crystal, symmetry, functional, calculated band gap [eV], experiment
Cs4AsI, P21/m, HSE06, 0.9, -
Pt3LiK, #187, PBE, 0.0, -
TiSc3As2S2, #123, r2SCAN, 0.0, -
monoclinic Cu2SiS3, Cc, HSE06, 2.5, band gap 2.56 eV (powder)
Zn2AlAsTe2, P3m1, HSE06, 1.7, -
LaCO, #12, an optimally tuned hybrid with spin-orbit coupling, 5.4, -
double perovskite NbLuBa2O6, -, DD-RSH-CAM with spin-orbit coupling, 5.7, -
SnLi2F6, #71, PBE, 5.4, -